DFT results

DFT-PBEsol gives B1 MgO (+4.5% [001]/[110] shear strain) a hole effective mass (harmonic mean over directions) of 0.855 mₑ, a Voigt–Reuss–Hill shear modulus of 124.3 GPa, an aggregate Young's modulus Y (VRH) of 295.4 GPa, a strain energy E_s of 8.531 meV atom⁻¹ and a shear stress component of 6.489 GPa. When unstrained MgO (cubic, Fm-3m) is measured, the Young's modulus is 320 GPa. When unstrained MgO (periclase, Fm-3m) is measured, the shear modulus is 130.3 GPa (298 K).
DFT-r2SCAN gives trigonal AuCuPd2 [P3m1, No. 156] a density of states within about 0.2 eV of the Fermi energy of 0.676 states/eV per atom, a mean Fermi velocity ⟨v_F⟩ of 4.584 10⁵ m/s, an intraband plasma frequency ω_p (isotropic average) of 5.750 eV, a Drude plasma frequency for light polarized in the basal plane of 6.051 eV, an unscreened plasma frequency along c of 5.094 eV and a direction-averaged ρλ of 9.069 10⁻¹⁶ Ω m².
DFT-HSE06 gives rhombohedral AlGa3P4 [R3m, No. 160] a calculated energy band gap of 2.26 eV.
DFT-PBE predicts that cubic BaF2 [Fm-3m, No. 225] has a conduction-band effective mass of 0.49 mₑ.
DFT-r2SCAN predicts that NaCl-type LaS (biaxially strained by +2% in the (001) plane, cell otherwise fixed) has a density of states within about 0.2 eV of the Fermi energy of 0.592 states/eV per atom, a mean Fermi velocity ⟨v_F⟩ of 6.803 10⁵ m/s, an intraband plasma frequency ω_p (isotropic average) of 5.616 eV, a Drude plasma frequency for light polarized in the basal plane of 5.539 eV, an unscreened plasma frequency along c of 5.765 eV and a direction-averaged ρλ of 11.69 10⁻¹⁶ Ω m².
PET-OMAD-S (machine-learned potential) predicts that anatase O2Ti [I41/amd, No. 141] has a bulk elastic modulus of 190 GPa. Experiment gives it a bulk modulus of 179 GPa (anatase, K' refined as 4.5, high-pressure X-ray diffraction).
GW (G0W0 from PBE) predicts that InAl2P2As [I-4m2] has a calculated E_g (direct) of 2.472 eV.
RPBE predicts that hexagonal close-packed Mg has a density of states within about 0.4 eV of the Fermi energy of 0.394 states/eV per atom, an intraband plasma frequency ω_p (isotropic average) of 7.617 eV, a Drude plasma frequency for light polarized in the basal plane of 7.346 eV, an unscreened plasma frequency along c of 8.132 eV, a direction-averaged ρλ of 9.910 10⁻¹⁶ Ω m² and a product of resistivity and electron mean free path in the ab plane of 10.34 10⁻¹⁶ Ω m².
DFT-PBEsol predicts that orthorhombic Al6NbW [Cmmm, No. 65] has a lattice constant a of 5.379 Å, a lattice parameter b of 8.412 Å, a unit-cell parameter c of 5.383 Å, a crystal density of 5.981 g cm⁻³ and an average nearest-neighbor distance of 2.687 Å.
DFT-PBEsol gives trigonal NNbTi [P3m1, No. 156] a direction-averaged ρλ of 29.57 10⁻¹⁶ Ω m², a product of resistivity and electron mean free path in the ab plane of 32.98 10⁻¹⁶ Ω m², a ρλ along the c-axis of 24.51 10⁻¹⁶ Ω m², a Voigt-Reuss-Hill Poisson ratio ν_VRH of 0.290, a longitudinal wave speed c_L in a polycrystal of 7.493 km s⁻¹ and a transverse wave speed c_T in a polycrystalline solid of 4.075 km s⁻¹.
SevenNet-l3i5 (machine-learned potential) gives NiAs-type CuSn ((0001) plane strained biaxially by -1.2%) a mean atomic volume of 19.1 Å³ per atom. Experimentally, unstrained CuSn (P63/mmc) has a volume of 19.33 Å³/atom (diffraction).
DFT-PBEsol predicts that cubic Cu2ZnZr [Fm-3m, No. 225] has a crystal density of 8.186 g cm⁻³, an average nearest-neighbor distance of 2.654 Å, a lattice constant a of 6.129 Å and an average distance from the Zn site to its 8 nearest neighbors of 2.654 Å. In experiments on it, a = 6.18 Å (diffraction).